Computed values

Q: What does PET-OMat-S (machine-learned potential) give for PtFeNi6 (Fm-3m) (remark: without LO-TO splitting)?
A: The highest Γ-point phonon frequency is 286 cm^-1.

Q: What does PET-OMAD-S (machine-learned potential) give for HfMoN2 (P-6m2) (-1.5% biaxial strain in the (0001) plane) (remark: without LO-TO splitting)?
A: The highest Γ-point phonon frequency is 612 cm^-1.

Task: estimate the DFT (LDA) result for Zn2Ge (Fm-3m) (remark: without LO-TO splitting).
Answer: highest Γ-point phonon frequency 171 cm^-1

Q: What does PET-OMat-S+D3(BJ) (machine-learned potential) give for Hg6SSe3Te2 (P3m1) (remark: without LO-TO splitting)?
A: The highest Γ-point phonon frequency is 247 cm^-1.

Task: estimate the MACE-MPA-0 (machine-learned potential) result for Ba2HfO4 (I4/mmm) (remark: without LO-TO splitting).
Answer: highest Γ-point phonon frequency 522 cm^-1

Task: estimate the PET-OMat-S (machine-learned potential) result for LaBi2TiO6 (R3) (remark: without LO-TO splitting).
Answer: highest Γ-point phonon frequency 630 cm^-1

Experiment gives WSe2 (P63/mmc) a highest zone-centre phonon of 310 cm⁻¹ (resonant Raman scattering).
Q: What does GFN1-xTB (tight binding) give for 2H-WSe2 (P63/mmc) (remark: without LO-TO splitting)?
A: The highest Γ-point phonon frequency is 311 cm^-1.

Q: What does PET-OMAD-S (machine-learned potential) give for Ti2Pt2SiGe (P-4m2) (-3.6% uniaxial strain along [100], other dimensions held) (remark: without LO-TO splitting)?
A: The highest Γ-point phonon frequency is 358 cm^-1.

Task: estimate the SevenNet-0+D3(BJ) (machine-learned potential) result for BiVC2 (P63mc) (+2.4% biaxial strain in the (0001) plane) (remark: doubtful: it relaxed to a cell whose proportions differ from the given one's by over 8%; without LO-TO splitting).
Answer: highest Γ-point phonon frequency 791 cm^-1

Q: What does DFT-PBEsol give for a nanosheet of GeCl2 (remark: without LO-TO splitting)?
A: The highest Γ-point phonon frequency is 262 cm^-1.

Q: What does PET-OMat-S (machine-learned potential) give for Hf2ZrTiN4 (P2/m) (remark: without LO-TO splitting)?
A: The highest Γ-point phonon frequency is 562 cm^-1.

Task: estimate the MACE-MPA-0 (machine-learned potential) result for KNi2Hg9 (P6/mmm) (remark: without LO-TO splitting).
Answer: highest Γ-point phonon frequency 178 cm^-1

Task: estimate the DFT-PBE result for Ta2S5 (Cmmm) (remark: without LO-TO splitting).
Answer: highest Γ-point phonon frequency 399 cm^-1

Q: What does SevenNet-0 (machine-learned potential) give for Sr2RuNbO6 (P4/mmm) (remark: without LO-TO splitting)?
A: The highest Γ-point phonon frequency is 645 cm^-1.

Q: What does DFT-PBEsol give for ThS2 (Pnma) (on the lattice of ThSe2) (remark: without LO-TO splitting)?
A: The highest Γ-point phonon frequency is 288 cm^-1.

Experimentally, ZnSe (F-43m) has a highest zone-centre phonon of 205 cm⁻¹ (zinc blende, powder, 300 K, Raman scattering).
Task: estimate the DFT (LDA) result for zinc-blende ZnSe (F-43m) (remark: without LO-TO splitting).
Answer: highest Γ-point phonon frequency 220 cm^-1